ScAlN$_2$ in Pmmn; LDA; ρ 4.322 g cm⁻³; average nearest-neighbor distance 2.060 angstrom; lattice parameter a 2.983 angstrom; unit-cell edge length b 4.327 angstrom; c 5.951 angstrom; mean separation ⟨d⟩ between aluminum and its 6 closest neighbors 2.080 angstrom
Sn$_4$S$_7$Se in Cm, freestanding sheet, 2 layers; MACE-MPA-0+D3(BJ) (machine-learned potential); cleaving energy 0.35 J/m^2
ScVC2 in R-3m, (10-10) surface, 3.5 Å film; PET-OMat-S (machine-learned potential); surface energy σ 2.03 J/m^2
NiCuAl$_3$ in P3m1; EAM (force field) (remark: without LO-TO splitting); highest Γ-point phonon frequency 308 cm-1
Al$_3$BN$_4$ in P-6m2; PET-MAD-S 1.6 (machine-learned potential) (remark: doubtful: it includes the strain energy of another functional's geometry); enthalpy of mixing ΔH$_{mix}$ from the P-6m2 end members BN and AlN 457.5 meV/atom
Hf$_2$Si$_3$GeN$_8$ in Cm; PBEsol; ρ 7.163 g cm⁻³; average nearest-neighbor distance 1.865 angstrom; lattice parameter a 10.12 angstrom; unit-cell edge length b 5.827 angstrom; c 6.006 angstrom; angle between the a and c axes of the conventional cell 124.9 degrees
HfZrO4, (001) film, about 8 Å thick ({101} on the underlying tetragonal axes), with Se for the outermost O; r2SCAN+rVV10; ionization energy 6.80 eV
Fe$_3$Co$_3$IrIn in Pmmm; SevenNet-l3i5 (machine-learned potential); mean atomic volume 13.1 Å3/atom
MgZnO2 in C2/m, (010) surface, 4.5 Å film; PBEsol; surface energy σ 2.06 J/m^2
Al$_2$SeS in P-6m2, neutral V$_\text{Al}$ defect (next to 1 Al and 3 Se), 32-atom cell; LDA (remark: doubtful: the moment doesn't fit the electron count, so bands are partly filled on this k-mesh); total spin moment m$_s$ of the cell 0.556 μ_B; maximum local spin moment 0.021 μ_B
BN in Fmm2, sheet, 5 layers; revPBE; conduction band minimum below the vacuum level 1.37 eV [experiment: BN (cubic, F-43m): electron affinity -0.3 eV]
Sn$_2$PtS$_3$Se$_3$ in Cm, freestanding sheet, 1 layer; rVV10; enthalpy of formation -0.30 eV per atom
HfAuGa in P-6m2, (11-20) slab, 8.9 Å film; vdW-DF2; DOS within ~0.4 eV of E$_F$ 0.783 states/eV per atom
antimony telluride in R-3m, freestanding sheet, 3 layers; PBE+D4; ionization energy 4.58 eV
Ca$_4$SiGe in P4/mmm; PBEsol; mean atomic volume 30.0 Å3/atom
scandium oxide in C2/m, (100) slab, 11.3 Å film; r2SCAN; ionization energy 6.80 eV
scandium(III) sulfide in C2/m, Br$_\text{S}$ defect (site 1 of 2), 1 in 18; optB88-vdW (remark: doubtful: it includes the strain energy of another functional's geometry); ΔE$_{sub}$ 0.15 eV
face-centered cubic gold, (111) slab, 14.2 Å film; PBE; DOS within ~0.2 eV of E$_F$ 0.292 states/eV per atom
Li in Cmcm; PBEsol; mean atomic volume 20.2 Å3/atom [experiment: Li (Im-3m): volume 21.63 Å³/atom (293 K, diffraction)]
CdI2-type platinum diselenide; rev-vdW-DF2; mean atomic volume 21.1 Å3/atom [experiment: volume 20.18 Å³/atom (diffraction)]
CaAl$_2$Si$_2$ in P-3m1, (11-20) slab, 4.2 Å film; PBE; ionization energy 4.40 eV
HfZrS6 in Pm, sheet, 1 layer; PW91; computed band gap 1.04 eV
Ga5NP3As in Imm2, (100) surface, 7.5 Å film; PBEsol; conduction band minimum below the vacuum level 4.51 eV
perovskite yttrium chromite, (100) slab, 5.5 Å film; PBEsol (remark: not the ground state); conduction band minimum below the vacuum level 3.41 eV